Computed values

Formula & Symmetry & System & Theory & Remark & Result & experiment \\
\hline
orthorhombic Rb$_{2}$NiAs$_{2}$ & #63 & - & DFT (r2SCAN) & - & theoretical band gap 1.0 eV & - \\
rhombohedral TlHg(NO$_{2}$)$_{3}$ & #146 & - & G0W0 with spin-orbit coupling & - & theoretical band gap 3.4 eV & - \\
orthorhombic strontium lutetium oxide & #63 & - & hybrid DFT (HSE06) & - & magnetic moment per atom 0.0 μ_B/atom & - \\
monoclinic gallium(III) sulfide & #14 & - & r2SCAN+D4 & - & magnetic moment per atom 0.0 μ_B/atom & - \\
tetragonal LaReSi & #129 & - & DFT-PBE & - & ΔH$_{f}$ -0.4 eV per atom & - \\
orthorhombic LuSbO$_{4}$ & #65 & - & DFT-PBE & - & average volume per atom 13 Å³/atom & - \\
orthorhombic Cs$_{2}$CuNbSe$_{4}$ & #70 & - & r2SCAN+rVV10 & - & ΔH$_{f}$ -1.2 eV per atom & - \\
cubic K3Sb & Fm-3m & - & r2SCAN+rVV10 & - & ΔH$_{f}$ -0.5 eV per atom & K3Sb (P63/mmc): formation enthalpy = -180 kJ/mol, or -0.47 eV/atom (298 K, thermochemical tables) \\
MgMnCl6 & R-3 & - & DFT-PBE & - & maximum local magnetic moment 2.70 μB; magnetization 0.00 T; energetic preference for ferromagnetism over the lowest-lying alternative ordering -2 meV per magnetic atom & - \\
NaMo2O4 & P2/m & - & r2SCAN+U & - & ρ 4.90 g cm⁻³; ΔE vs. competing phases 99 meV atom⁻¹ & - \\
cubic Zr$_{6}$Fe$_{14}$Co$_{8}$Zn & #225 & - & DFT (r2SCAN) & - & ρ 7.77 g cm⁻³; ΔE vs. competing phases 53 meV atom⁻¹; cohesive energy of the solid 4.96 eV per atom; electronic DOS g(E$_{F}$) 0.92 per eV per atom & - \\
rhombohedral NaYMn$_{2}$O$_{6}$ & #155 & - & DFT (r2SCAN) & - & ΔH$_{f}$ -2.5 eV per atom & - \\
orthorhombic Cr$_{2}$MnSi$_{6}$ & #71 & - & DFT-PBE & - & magnetic moment per atom 0.0 μ_B/atom & - \\
thiospinel MnSc$_{2}$S$_{4}$ & - & double counting: following, kelvin: 600 & PBEsol+DMFT at 600 K, paramagnetic & - & paramagnetic bandgap E$_{g}$ calculated with DMFT 1.6 eV; largest PM-state long-lived site magnetic moment along one axis calculated with DMFT 4.7 μB; largest DMFT instantaneous local moment m$_{inst}$ along the spin quantisation axis 4.76 μB & - \\
tetragonal AgAlSiTe$_{4}$ & #82 & - & hybrid DFT (HSE06) & - & theoretical min. direct gap 2.45 eV; ρ 5.13 g cm⁻³; ΔE vs. competing phases 5 meV atom⁻¹ & - \\
monoclinic sodium antimony disulfide & #15 & start: r²SCAN & G0W0@r2SCAN & - & lowest direct E$_{g}$^QP (G0W0 from r2SCAN) 1.82 eV; G₀W₀/r²SCAN gap difference E$_{g}$(direct) − E$_{g}$(fundamental) 0.02 eV & NaSbS2 (alloy, Fm-3m): smallest direct gap = 2.0 eV (film, optical absorption) \\
monoclinic niobium oxide dibromide & #5 & - & HSE06+D3 & - & theoretical band gap 1.8 eV & - \\
hexagonal lithium borocarbide & #187 & - & DFT (r2SCAN) & - & theoretical band gap 0.0 eV & - \\
orthorhombic CsAuGa & #64 & - & DFT (r2SCAN) & - & ρ 5.79 g cm⁻³; cohesive energy of the solid 2.49 eV per atom; electronic DOS g(E$_{F}$) 0.564 per eV per atom & - \\
Tm5Al2Si & Fmmm & - & a learned potential, on a structure that the potential relaxed and DFT didn't & - & MLIP-relaxed volume (no DFT relaxation) 23.69 Å³/atom; MLIP formation energy (MLIP-relaxed structure, no DFT relaxation) -0.427 eV per atom; ΔE$_{MLIP}$ vs. competing phases (MLIP-relaxed, not DFT-relaxed) 42 meV atom⁻¹ & - \\
K2LiAlSb2 & P-4m2 & - & DFT-PBE & - & ρ 3.30 g cm⁻³; ΔE vs. competing phases -37 meV atom⁻¹; cohesive energy of the solid 2.53 eV per atom & - \\
tetragonal Ta$_{2}$Ni$_{2}$Ga & #127 & - & DFT (r2SCAN) & - & ΔH$_{f}$ -0.3 eV per atom & - \\
Rb2VF6 & I4/mmm & - & r2SCAN+U & the magnetic order is undecided & maximum local magnetic moment 0.78 μB; magnetization 0.08 T; energetic preference for ferromagnetism over the lowest-lying alternative ordering 0.0 meV per magnetic atom & - \\
RhPS & Pmn21 & - & DFT (r2SCAN) & - & magnetic moment per atom 0.0 μ_B/atom & - \\
hexagonal Ti$_{2}$CdB$_{2}$ & #187 & - & DFT (r2SCAN) & - & elastic shear modulus 48 GPa; Young's modulus E 130 GPa & - \\
hexagonal KMn(CO$_{3}$)F & #188 & - & r2SCAN+U & - & net magnetic moment per magnetic atom with unconstrained spin directions 0.00 μB & - \\
rhombohedral CaY$_{2}$ZrO$_{6}$ & #146 & - & DFT (r2SCAN) & - & average volume per atom 14 Å³/atom & - \\
orthorhombic KLi$_{3}$I$_{4}$ & #31 & - & DFT (r2SCAN) & - & ΔH$_{f}$ -1.4 eV per atom & - \\
orthorhombic CsAuHg & #62 & - & DFT (r2SCAN) & - & ΔH$_{f}$ -0.3 eV per atom & - \\
TaTlXeCl6 & F-43m & - & r2SCAN+rVV10 & - & ΔH$_{f}$ -1.4 eV per atom & - \\
orthorhombic potassium peroxide & #64 & - & DFT-PBE & - & magnetic moment per atom 0.0 μ_B/atom & - \\
monoclinic Cs$_{4}$PtCN$_{2}$ & #8 & - & hybrid DFT (HSE06) & - & theoretical min. direct gap 2.76 eV & - \\